DFT results

Within HSE06, MnPtNi2N [P4/mmm] is found to have a largest spin moment on one atom of 3.583 μB. Ba2In2AsP [Pmn21] was studied in rMS-RPBEl, where its density of states within about 0.4 eV of the Fermi level equals 0.192 states/eV per atom. Within WC, TiVMoPt(1 1 0) surface [F-43m] (8.7 Å slab) (remark: doubtful: it includes the strain energy of another functional's geometry) is found to have a surface energy of 2.46 J/m². Within HISS, silicon incorporated on the carbon sublattice (site 2 of 6) in Ta3TiV2C6 [P3m1] (site fraction 1/24) (remark: doubtful: the cells may differ in a second way, such as a distortion that only some of them made, so their differences needn't come from the stated change) is found to have a density of states within about 0.4 eV of the Fermi level of 0.257 states/eV per atom. Within PBEsol, antifluorite Mg2C(1 1 0) surface (7.7 Å slab) is found to have an ionization potential of 3.94 eV. Within HISS, SrWGaO5(0 1 0) surface [C2/c] (9.1 Å slab) is found to have a calculated smallest direct gap of 3.202 eV. Pd4Cu5 [I4/mmm] was studied in EAM (force field) (remark: without LO-TO splitting), where its top optical phonon equals 210 cm⁻¹. Within r²SCAN+D3(BJ), BaMg2PtAu(1 0 0) surface [I4mm] (4.4 Å slab) is found to have a surface energy of 1.00 J/m². NiAl7 [Fm-3m] was studied in HSE06, where its density of states within about 0.4 eV of the Fermi level equals 0.353 states/eV per atom. Ag2Al(1 0 0) surface [C2/c] (7.1 Å slab) was studied in PBEsol, where its work function equals 4.39 eV. CaNi2O5(1 0 0) surface [Pmmn] (3.6 Å slab) was studied in r²SCAN, where its net moment equals 0.25 μB per atom. Within PET-OMAD-S (machine-learned potential), neutral platinum on the sulfur site (site 5 of 8) in PtTiNb2S8 [P3m1] (36 atoms per supercell, pure elements as reference) (remark: doubtful: it includes the strain energy of another functional's geometry) is found to have a defect formation energy of 2.28 eV. Within GAM, Sc2InN3(0 1 0) surface [C2/c] (9.6 Å slab) is found to have an ionization potential of 4.11 eV. Ta5Rh4Pt(1 1 0) surface [P4/mmm] (8.0 Å slab) was studied in r²SCAN+D3(BJ)+SOC, where its density of states within about 0.2 eV of the Fermi level equals 0.900 states/eV per atom. A neutral Ag vacancy in Ag6InGa8 [R-3] (30-atom cell, from the pure elements) was studied in r²SCAN+D3(BJ), where its defect formation energy equals 0.44 eV. A slab model of the (010) surface of Cr2O3 (around 8 Å in thickness) was studied in HSE06 (remark: not the ground state), where its electron affinity equals 2.78 eV. Within HSE06, neutral aluminum on the copper site in YCu3Al2 [P6/mmm] (54-atom supercell) is found to have a density of states within about 0.4 eV of the Fermi level of 0.342 states/eV per atom. Within HSE06, a neutral lanthanum monovacancy in LaN2 [I4/mmm] (24-atom supercell) is found to have a density of states within about 0.4 eV of the Fermi level of 0.430 states/eV per atom. Within r²SCAN, Mg2Pd2Ag9Au3 [Amm2] is found to have an energy of formation of -0.18 eV per atom. Within r²SCAN+rVV10, cobalt incorporated on the silicon sublattice in Lu2SiO5 [P21/c] (site fraction 1/4) is found to have a net spin moment of the cell of 5 μB and a largest spin moment on one atom of 3.055 μB. A slab model of the (001) surface of Ta2Rh2In (around 8 Å in thickness, indices relative to the ordered structure's axes, outermost Ta exchanged for V) was studied in rVV10, where its work function equals 4.09 eV. Within SevenNet-0 (machine-learned potential), ZnHfO3 [R-3] is found to have a shear modulus (Hill average) of 32.72 GPa, a Young's modulus (Hill average) of 91.71 GPa, an elastic constant C11 of 264.8 GPa, an elastic constant C12 of 149.2 GPa, an elastic constant C13 of 100.3 GPa and an elastic constant C33 of 200.1 GPa. Within vdW-DF-C09, nitrogen incorporated on the oxygen sublattice (site 3 of 5) in Lu2TiSiO7 [Cm] (site fraction 1/21) is found to have a net spin moment of the cell of 1 μB and a largest spin moment on one atom of 0.666 μB. Within vdW-DF3-opt1, a neutral Ni-on-Se antisite in a sheet of NiSe2 (36-atom cell, Se-rich) (remark: doubtful: it includes the strain energy of another functional's geometry) is found to have a defect formation energy of 2.14 eV. Sc4CNO2(1 0 0) surface [I4/mmm] (4.5 Å slab) was studied in HISS, where its work function equals 2.24 eV. Within PET-OMat-S (machine-learned potential), tellurium incorporated on the arsenic sublattice in Ga6N2P3As [P3m1] (site fraction 1/4) is found to have a substitution energy of 0.68 eV. Within HSE06, I substituting for Br in vacancy-ordered double perovskite Cs2TeBr6 [Fm-3m] (1 in 24) is found to have a calculated widest gap near the Fermi level of 2.669 eV and a calculated gap between filled and empty levels of 2.669 eV. Measurements on undoped Cs2TeBr6 (Fm-3m) find an optical gap of 1.9 eV (powder, absorption edge). Mo3CoNi2Si3 [Imm2] was studied in PBEsol, where its energy of formation equals -0.02 eV per atom. Within r²SCAN, palladium incorporated on the tin sublattice in chalcopyrite ZnSnAs2 (site fraction 1/8) (remark: doubtful) is found to have a substitution energy of 1.37 eV. A neutral As-on-Sc antisite (next to 3 As and 3 S) in Sc6SbAs3S2 [P-1] (36-atom cell, from the pure elements) was studied in PET-MAD-S 1.6 (machine-learned potential), where its defect formation energy equals 4.19 eV. Ba2Sr4N3H3 [C2/m] was studied in HSE06, where its calculated band gap equals 2.61 eV. Within LDA, a neutral arsenic monovacancy (site 2 of 4) in Ga7P3As4 [Imm2] (28-atom supercell) is found to have a calculated gap between filled and empty levels of 0.000 eV.